Simulation summary

r2SCAN run on orthorhombic La2Pt8P in Amm2, orthorhombic finished: unit-cell edge length a = 4.280 Å, b lattice parameter = 17.59 Å, unit cell dimension c = 5.447 Å, mass density = 15.14 g cm⁻³, average nearest-neighbor distance = 2.565 Å, shortest P–neighbor distance in the first coordination shell = 2.227 Å
MS-B86bl run on tetragonal Fe7Pt2Co5 in P4/mmm, tetragonal finished: magnetic moment = 2.12 μB per atom
r2SCAN run on tetragonal Ba5Hf4O13 in I4/mmm, tetragonal (remark: doubtful) finished: harmonic mean of the directional hole effective masses = 1.499 m0
HSE06 run on cubic V6SnGe in Pm-3, cubic finished: mean atomic volume = 14.0 Å³ per atom
MACE-MPA-0 (machine-learned potential) run on rhombohedral MgAl2SiO6 in R-3, rhombohedral finished: bulk modulus B = 199 GPa
HSE06 run on monoclinic MnReB8 in P2/m, monoclinic (remark: doubtful) finished: mean atomic volume = 7.7 Å³ per atom
PBEsol run on cubic NpCo2 in Fd-3m, cubic, +0.75% biaxial strain in the (001) plane finished: magnetic moment = 0.00 μB per atom
rev-vdW-DF2 run on trigonal Hf2NbS3Te3 in P3m1, trigonal finished: formation enthalpy = -1.07 eV atom⁻¹
PBEsol run on monoclinic La2Ni4Sb2CN in C2/m, monoclinic, +1.5% uniaxial strain along [010] finished: density of electronic states g(E) within roughly 0.2 eV on either side of the Fermi level = 0.749 states/eV per atom, ΔE vs. the undeformed cell = 1.238 meV per atom, σ_uniaxial (tensile > 0) = 1.631 GPa
PET-MAD-S 1.6 (machine-learned potential) run on Sc3O4At in P4/mmm (remark: without LO-TO splitting) finished: highest optical phonon frequency at Γ = 592 cm-1
OFR2 run on tetragonal LaAuCuGa2 in P4/nmm, tetragonal, +0.5% biaxial strain in the (001) plane finished: density of electronic states g(E) within roughly 0.2 eV on either side of the Fermi level = 0.569 states/eV per atom
r2SCAN+D3(BJ) run on monoclinic C6H11F6N2P in P2_1/c, monoclinic (remark: doubtful: two programs disagree under rVV10) finished: b lattice parameter = 8.654 Å [experimental value: a = 8.757, b = 9.343, c = 13.701 Å (single crystal, 295 K, single-crystal X-ray diffraction, on the paper's own axes)]